Calculated properties

Q: What does PET-MAD-S 1.6+D3(BJ) (machine-learned potential) give for rhombohedral BaTiO3 (space group R3m)?
A: The mean atomic volume is 12.9 Å^3/atom.
Experiment gives it a volume of 12.84 Å³/atom (diffraction).

Q: What does DFT (PBE) give for NiPt₅Ge₂Si₂ (space group Cm, No. 8) (ε_biax = -1% in the (001) plane)?
A: The DOS at the Fermi level is 0.368 states/eV per atom.

Q: What does DFT-LDA give for a sheet of In4TeSeS2 (remark: doubtful)?
A: The CBM depth below vacuum is 5.04 eV.

Q: What does vdW-DF2 give for CrVN₂ (space group P6₃/mmc, No. 194) (remark: doubtful)?
A: The density of electronic states g(E) within roughly 0.2 eV on either side of the Fermi level is 0.426 states/eV per atom.

Task: estimate the DFT (PBE) result for a sheet of SnBiSbTe4 (+1.5% biaxial strain in its plane).
Answer: hole eff. mass (directional harmonic avg.) 0.567 m_0, strain-induced change in total energy 3.113 meV atom⁻¹ and average in-plane stress (tensile positive) 1.349 N/m

Q: What does PET-OMat-S (machine-learned potential) give for SnZn₄SiO₈ (space group I4̄, No. 82) (ε_biax = -0.5% in the (110) plane) (remark: without LO-TO splitting)?
A: The highest phonon wavenumber at q = 0 (without LO–TO splitting) is 831 1/cm.

Q: What does DFT (PBE) give for BaLaCd10 (space group Pmmm)?
A: The formation enthalpy is -0.20 eV per atom.

Task: estimate the DFT-LDA result for Ge₄SSe₃ (space group Imma, No. 74).
Answer: formation enthalpy -0.24 eV per atom

Task: estimate the PET-MAD-S 1.6 (machine-learned potential) result for W₃Ta₄ZrC₈ (space group R3m, No. 160) (ε_biax = -0.8% in the (0001) plane).
Answer: strain-induced change in total energy 2.049 meV atom⁻¹ and mean in-plane stress σ∥ (positive = tensile) -3.651 GPa

Q: What does r2SCAN meta-GGA give for Al₃P₂As (space group Cc, No. 9)?
A: The hole eff. mass (directional harmonic avg.) is 0.338 m_0.

Task: estimate the r2SCAN meta-GGA result for NbTa₆C₇ (space group Immm, No. 71) (ε_biax = -2% in the (010) plane).
Answer: maximum distance from Ta to its first-shell neighbors 2.248 Å and strain component in the direction normal to (010) 0.590 %

Q: What does PET-OMat-S (machine-learned potential) give for Pd₆ZrGe₃Si₃ (space group P6̄m2, No. 187)?
A: The mean atomic volume is 16.2 Å^3/atom.

Q: What does DFT (PBEsol) give for InAlSc₂Y₂N₆ (space group P2/m, No. 10) (ε_biax = -4.5% in the (001) plane)?
A: The mean atomic volume is 11.3 Å^3/atom.

Task: estimate the HSE06@PBE result for NbInC₂ (space group P6₃mc, No. 186) (ε_biax = -3% in the (0001) plane).
Answer: theoretical smallest valence-to-conduction band gap at the same k-point 2.264 eV

Q: What does MACE-MPA-0 (machine-learned potential) give for CdBa₂TeS₆ (space group I4/m, No. 87)?
A: The mean atomic volume is 27.1 Å^3/atom.

Task: estimate the DFT (PBEsol) result for moissanite-6H (SiC).
Answer: formation enthalpy -0.27 eV per atom
When it is measured, the formation enthalpy is -65.2 kJ/mol, or -0.338 eV/atom (6H, 298 K).

Q: What does DFT-LDA give for LiBS2 (space group P3m1) (-1% uniaxial strain along [0001])?
A: The a is 3.292 Å, the unit-cell edge length c is 6.065 Å, the ρ is 2.389 g/cm³, the mean nearest-neighbour distance is 1.944 Å, the shortest center-to-vertex distance in the B coordination polyhedron is 1.753 Å and the maximum distance from B to its first-shell neighbors is 1.753 Å.

Task: estimate the r2SCAN meta-GGA result for Nb₂HfCN₂ (space group P3m1, No. 156) (+6.75% [11̄00]/[0001] shear strain).
Answer: mean nearest-neighbour distance 2.154 Å, shortest center-to-vertex distance in the C coordination polyhedron 2.179 Å and maximum distance from C to its first-shell neighbors 2.272 Å

Q: What does MACE-MPA-0 (machine-learned potential) give for KGdIr2S6 (space group P4/mmm) (at 2 GPa)?
A: The mean atomic volume is 20.1 Å^3/atom.

Q: What does r2SCAN meta-GGA give for W3CrN4 (space group C2/m) (at 10 GPa)?
A: The magnetic moment per atom is 0.00 μ_B/atom.

Task: estimate the DFT (PBE) result for Al3AsSb2 (space group P3m1) (+3% uniaxial strain along [11-20]) (remark: doubtful: the gap is so narrow that the bands may be crossed or inverted).
Answer: theoretical bandgap energy 0.04 eV

Q: What does PW91 give for AlGaPSb (space group Pmm2, No. 25) (remark: doubtful: it includes the strain energy of another functional's geometry)?
A: The formation enthalpy is -0.30 eV per atom.

Q: What does HSE06@PBE give for SnSi₂O₆ (space group C222, No. 21) (ε_biax = +1.5% in the (001) plane)?
A: The theoretical smallest valence-to-conduction band gap at the same k-point is 5.171 eV.

Q: What does r2SCAN+rVV10 give for Sr₂N (space group R3̄m, No. 166)?
A: The mean atomic volume is 29.5 Å^3/atom.